Within SOGGA11, BaAlGaSiSe6 (#1) (remark: doubtful: it includes the strain energy of another functional's geometry) is found to have an energy of mixing from BaGa2SiSe6 and BaAl2SiSe6 in the P1 structure of 0.341 meV/atom.
Within MACE-MPA-0 (machine-learned potential), LaNbS4 (#15) is found to have a formation energy of -1.4 eV per atom.
In4GaSb5 (Imm2) (+1.2% biaxial strain in the (001) plane) was studied in PET-OMAD-S (machine-learned potential) (remark: without LO-TO splitting), where its highest zone-center phonon equals 194 cm⁻¹.
Within r2SCAN, KICl (#8) is found to have a shear modulus (Hill average) of 2.67 GPa, a Young's modulus (Hill average) of 7.28 GPa, a Poisson's ratio (Hill average) of 0.366, a longitudinal speed of sound in a polycrystal of 2.157 km/s and a transverse speed of sound in a polycrystal of 0.990 km/s.
Within HSE06+D3(BJ), SiTe2F5 (#12) is found to have a computed band gap of 0.0 eV.
Within PBEsol, diindium pentatelluride (In2Te5) (#87) (remark: doubtful) is found to have a mean electronic relative permittivity of 16.13 and a long-wavelength refractive index (mean over directions) of 4.016.
Within HSE06, InAl4Sb3As2 (#119) is found to have a computed band gap of 1.6 eV.
Within PBEsol, Cs2Sr2PAs (#99) is found to have an elastic Debye temperature of 146.1 K.
Within PBEsol, PtAu2Cu9 (#164) is found to have a density of states within about 0.4 eV of the Fermi level of 0.272 states/eV per atom, a shear modulus (Hill average) of 68.05 GPa, a Young's modulus (Hill average) of 181.4 GPa, an elastic constant C11 of 291.9 GPa, an elastic constant C12 of 136.0 GPa and an elastic constant C13 of 116.2 GPa.
Ca2MnO3 (#164) was studied in r2SCAN+rVV10, where its volume equals 13 Å³ per atom.
Hf3N4 (C2/m) was studied in LDA (remark: doubtful: it includes the strain energy of another functional's geometry), where its formation energy equals -2.0 eV per atom.
Na2CdSnS4 (#82) was studied in LDA, where its formation energy equals -0.8 eV per atom.
Within PET-MAD-S 1.6+D3(BJ) (machine-learned potential), LiAgTeBr6 (#146) is found to have a bulk modulus of 16 GPa.
Within rev-vdW-DF2, IrB2 (P63/mmc) is found to have a computed band gap of 0.0 eV.
Within r2SCAN+rVV10, VIr (#141) is found to have a volume of 14 Å³ per atom. Experiment gives VIr (P4/mmm) a volume of 14.00 Å³/atom (diffraction).
Within SCAN, ordered Sn0.5Ge0.25Si0.25 (#25) (pressurized to 1 GPa) is found to have a density of states within about 0.2 eV of the Fermi level of 0.042 states/eV per atom.